{"compound": "anatase titania", "system": "+2% equibiaxial strain in (001), other strain components zero", "method": "PBEsol", "computed band gap [eV]": 1.98, "measured": "unstrained TiO2 (I41/amd): optical gap 3.2 eV (the edge, not the first allowed direct transition, at room temperature, by optical absorption)"}
{"compound": "Co5Ni3Ag2", "space_group": "Amm2", "system": "at the lattice parameters of Co5Ni3Cu2", "method": "PBEsol", "mean distance to the nearest neighbour [Å]": 2.386, "mean distance from the Ag site to its 12 nearest neighbours [Å]": 2.494}
{"compound": "D022 zirconium trialuminide", "method": "OFR2", "volume [Å³ per atom]": 17.2}
{"compound": "Y4Au3Zn", "space_group": "P4/mmm", "system": "-1% isotropic strain within the (001) plane", "method": "HSE06", "computed band gap [eV]": 0.00}